At the HISS level, SnTi$_{3}$N [Cmcm, #63] shows an atomic volume of 14.6 Å3/atom.
Experiment gives LuAsO4 (I41/amd) a volume of 12.53 Å³/atom (diffraction). According to N12, LuAsO$_{4}$ (lutetium arsenate) [I4$_{1}$/amd, #141] has an atomic volume of 12.5 Å3/atom.
At the rSCAN level, CuRu$_{2}$Hf [P4/mmm, #123] (at 12 GPa) (remark: doubtful) shows an avg. Fermi velocity v$_{F}$ of 3.699 10⁵ m/s.
At the MS-B86bl level, ordered In$_{0.75}$Al$_{0.25}$As [R-3m, #166] (remark: doubtful: it includes the strain energy of another functional's geometry) shows an E$_{form}$ of -0.08 eV per atom.
At the PET-MAD-S 1.6 (machine-learned potential) level, ordered Nb$_{0.5}$Ta$_{1.5}$C [C2/m, #12] shows an E$_{form}$ of -0.70 eV per atom.
At the HSE06 level, TlInF$_{6}$ [R-3, #148] (remark: doubtful: it includes the strain energy of another functional's geometry) shows an E$_{form}$ of -2.25 eV per atom.
According to HSE06, V$_{5}$Se$_{2}$S$_{2}$ [C2/m, #12] has a density of states within about 0.2 eV of the Fermi energy of 0.402 states/eV per atom.
At the r2SCAN level, Pt$_{2}$CoFe$_{3}$ [C2/m, #12] shows a density of states within about 0.2 eV of the Fermi energy of 0.759 states/eV per atom, a near-E$_{F}$ spin polarization of -71.41 %, a shear modulus (VRH average) of 58.26 GPa, an isotropic Young's modulus in the Voigt–Reuss–Hill (VRH) scheme of 159.3 GPa, a maximum spin magnetic moment on a single atom of 3.241 μB and a ν (Hill average) of 0.367.
At the r2SCAN+D3(BJ) level, ZrNb$_{2}$Se$_{6}$ [C2/m, #12] shows a ρ of 5.880 g/cm^3, a nearest-neighbor distance averaged over all atoms of 2.608 Å, a cell parameter a of 16.40 Å, a lattice parameter b of 3.575 Å, a lattice parameter c of 7.599 Å and an angle between the a and c axes of the conventional cell of 107.9 deg.
According to DD-RSH-CAM, Na2SnMoN4 [I-4] has a theoretical band-gap energy of 3.41 eV.
At the PBEsol level, In$_{5}$Ir$_{2}$Ba [Immm, #71] shows a density of states within about 0.2 eV of the Fermi energy of 0.491 states/eV per atom.
Experiment gives Fe2Zr (Fd-3m) a = 7.074 Å (C15 Laves, polycrystal, X-ray diffraction) and a density of 7.69 g/cm³. At the PBEsol level, C15 Fe$_{2}$Zr [Fd-3m, #227] shows a cell parameter a of 6.918 Å, a ρ of 8.141 g/cm^3, a nearest-neighbor distance averaged over all atoms of 2.587 Å, a smallest first-neighbour distance of iron of 2.446 Å and a maximum distance from Fe to its first-shell neighbors of 2.446 Å.
As measured, Au2Al (γ) has a formation enthalpy of -104.7 kJ/mol. According to LDA, Au2Al [P63/mmc] (remark: doubtful: it includes the strain energy of another functional's geometry) has an E$_{form}$ of -0.32 eV per atom.
According to HSE06, ordered Al$_{0.5}$Ga$_{0.5}$B$_{2}$ [C2/m, #12] (remark: doubtful: it includes the strain energy of another functional's geometry) has an E$_{form}$ of 0.19 eV per atom.
At the r2SCAN+rVV10 level, W$_{3}$S$_{2}$Se$_{2}$Te$_{2}$ [P3m1, #156] shows a hole effective mass (harmonic mean over directions) of 1.161 m0.
According to r2SCAN, V$_{3}$Nb [P4/nmm, #129] (using the HfV$_{3}$ cell parameters) has a density of states within about 0.2 eV of the Fermi energy of 1.615 states/eV per atom.
At the r2SCAN level, Nb$_{5}$C$_{4}$N [R-3m, #166] shows a bulk modulus K of 309 GPa.
At the r2SCAN level, Ir3PtPd3Al [C2/c] shows an atomic volume of 14.4 Å3/atom.
According to HSE06, CdAsP [R3m] has a theoretical band-gap energy of 0.00 eV.
According to r2SCAN+D3(BJ), Nb$_{2}$BiTe$_{3}$ [P-3m1, #164] (using the BiSb$_{2}$Te$_{3}$ cell parameters) (remark: doubtful: a control may not isolate what it is meant to, or may not be quite as described) has a density of states within about 0.4 eV of the Fermi energy of 0.458 states/eV per atom.
According to HSE06, InRh$_{2}$Pu$_{2}$ [P4/mbm, #127] ([110], [001] shear strain component = +3%) has a total magnetic moment per atom of 2.01 Bohr magnetons per atom.
Measurements on BaMoO4 (I41/a) find an optical gap of 4.5 eV (scheelite, powder, ball-milled 5 h at 500 rpm, crystallite size 24 nm, UV-Vis absorption). According to GW (G0W0@HSE06), scheelite-type barium molybdate [I4$_{1}$/a, #88] has a theoretical minimum vertical band gap of 6.955 eV.
At the HSE06+BSE level, C$_{4}$H$_{12}$F$_{4}$O$_{2}$Te$_{2}$Ge$_{2}$ [P-1, #2] (at 4.5 GPa) shows a lowest direct exciton binding energy of 0.727 eV, a first bright exciton energy E$_{X}$ of 3.601 eV and an index of refraction n at a wavelength of 589 nm accounting for electron-hole attraction of 2.112.
According to HISS, ordered Sn$_{0.25}$Ge$_{0.125}$Si$_{0.625}$ [Imm2, #44] has a theoretical minimum vertical band gap of 0.784 eV.